compound	symmetry	case	method	remark	result	expt.
Sc2Hf2BiSb	I4mm, no. 107	-	hybrid DFT (HSE06)	-	formation enthalpy -0.6 eV per atom	-
half-Heusler lithium zinc arsenide	-	P = 4.5 GPa	DFT (PBEsol)	doubtful	mean clamped-ion dielectric constant 11.62; static refractive index n(0) averaged over directions 3.409	-
Zr6Ga2P	P-62m, no. 189	-	hybrid DFT (HSE06)	-	V/N 20 Å3/atom	-
RhCoP	P4/nmm, no. 129	-	PBEsol+DMFT	-	max. long-lived d moment (PM state) 0.192 μ_B; largest unscreened (instantaneous) d-shell local moment 1.379 μ_B; quasiparticle mass renormalization 1.303	-
ZrRhAs	F-43m	-	PET-OMAD-S+D3(BJ) (machine-learned potential)	-	formation enthalpy -1.0 eV per atom	-
Ga2O3	C2/m	-	DFT (PBEsol)	-	V/N 11 Å3/atom	-
InAlP2	P3m1	-	DD-r2SCANH	-	calculated Eg^dir 2.605 eV	In0.5Al0.5P (zincblende random alloy, F-43m): smallest direct gap = 2.6 eV (film, low-temperature optical absorption)
Ti2As	P4/nmm, no. 129	constrained to the Sc2As lattice	mBEEF	-	DOS within ~0.2 eV of EF 1.129 states/eV per atom	-
MoIrNiZn	I-4m2, no. 119	constrained to the TaIrNiZn lattice	DFT (LDA)	-	DOS within ~0.2 eV of EF 0.857 states/eV per atom; ⟨vF⟩ 2.313 10⁵ m/s; largest atomic spin magnetic moment 0.000 μ_B	-
ScPtGa	P63/mmc	on the lattice of TiPtGa	BEEF-vdW	-	lowest q = 0 optical phonon frequency ν_opt (minus sign if imaginary) 86.89 cm⁻¹	-
TiRh2In	Fm-3m, no. 225	-	HISS	-	lowest q = 0 optical phonon frequency ν_opt (minus sign if imaginary) 150.5 cm⁻¹	-
PtAg3	P63/mmc, no. 194	-	DFT (LDA)	-	DOS within ~0.2 eV of EF 0.292 states/eV per atom	-
ScIn2GaO6	P-6m2, no. 187	-	PET-OMat-S (machine-learned potential)	without LO-TO splitting	ω_max(Γ) 626 cm⁻¹	-
CsBe2Cl5	C2	-	PET-OMat-S (machine-learned potential)	-	GH 7.39 GPa; Hill Young's modulus EH 17.99 GPa; isotropic Poisson ratio (VRH) 0.216; speed of sound (longitudinal, polycrystalline) 2.874 km/s; transverse elastic wave velocity in the polycrystal 1.729 km/s; ΘD (elastic) 188.5 K	-
Ta5MoN6	P-62m, no. 189	-	PET-OMat-S (machine-learned potential)	-	bulk modulus B0 345 GPa	-
RbCd4P2As	R-3m, no. 166	-	DFT (LDA)	-	formation enthalpy -0.2 eV per atom	-
massicot (plumbous oxide)	-	-	DFT (LDA)	-	V/N 18 Å3/atom	volume = 19.22 Å³/atom (diffraction)
Be2Zn3S2Se3	R3m, no. 160	-	DFT (r2SCAN)	-	density 4.429 g/cc; mean NN distance 2.266 Å; cell parameter a 3.787 Å; cell parameter along the c axis 46.65 Å; ⟨dNN⟩ (Be site, 4-fold coordination) 2.254 Å	-
MgAgCl3	R-3, no. 148	biaxially strained by +3% in the (0001) plane	PBEsol+D3(BJ)	-	⟨σ∥⟩ (tension positive) 2.361 GPa	-
Nb2ZrTiN4	P3m1, no. 156	-	HSEsol	-	DOS within ~0.2 eV of EF 0.225 states/eV per atom	-
ScIn3O6	R3, no. 146	-	r2SCAN+rVV10	doubtful	reciprocal of the direction-averaged inverse hole effective mass 2.015 mₑ	-
ReMo2Mn	F-43m, no. 216	-	DFT (PBEsol)	not the ground state	bulk modulus B0 267 GPa	-
Mg2Sc6C	Fm-3m	-	MS1	-	formation enthalpy -0.2 eV per atom	-
Pt3CuAl2	P3m1, no. 156	-	PET-MAD-S 1.6 (machine-learned potential)	without LO-TO splitting	ω_max(Γ) 424 cm⁻¹	-
Ti2NbSi2	P4/mbm, no. 127	-	DFT (PBEsol)	-	lowest q = 0 optical phonon frequency ν_opt (minus sign if imaginary) 119.0 cm⁻¹	-
Ag2CdSiSe4	I-42m, no. 121	+1% uniaxial deformation along [001], cell otherwise fixed	hybrid DFT (HSE06)	-	lowest q = 0 optical phonon frequency ν_opt (minus sign if imaginary) 35.02 cm⁻¹	-
Sc2ZnGa	P4/mmm, no. 123	-	DFT (r2SCAN)	-	formation enthalpy -0.6 eV per atom	-
InAl3P3As	Pmm2, no. 25	constrained to the GaAl3P3As lattice	r2SCAN0	-	calculated Eg^dir 3.038 eV	-
Zr3NiN	Cmcm	-	optB88-vdW	doubtful: it includes the strain energy of another functional's geometry	formation enthalpy -1.1 eV per atom	-
Li2InGaTe4	I-4, no. 82	-	PET-OMat-S (machine-learned potential)	-	elastic modulus C44 16.82 GPa; maximum zone-centre vibrational frequency of the computational cell 306.8 cm⁻¹; isotropic Poisson ratio (VRH) 0.289; speed of sound (longitudinal, polycrystalline) 3.002 km/s; transverse elastic wave velocity in the polycrystal 1.634 km/s; ΘD (elastic) 170.2 K	-
WMnMoAl	F-43m, no. 216	-	hybrid DFT (HSE06)	-	formation enthalpy 0.0 eV per atom	-
La6MnZnN2	I4/mmm, no. 139	ε_biax = +2.4% in the (110) plane, all other strains zero	DFT (r2SCAN)	doubtful; without LO-TO splitting	ω_max(Γ) 315 cm⁻¹	-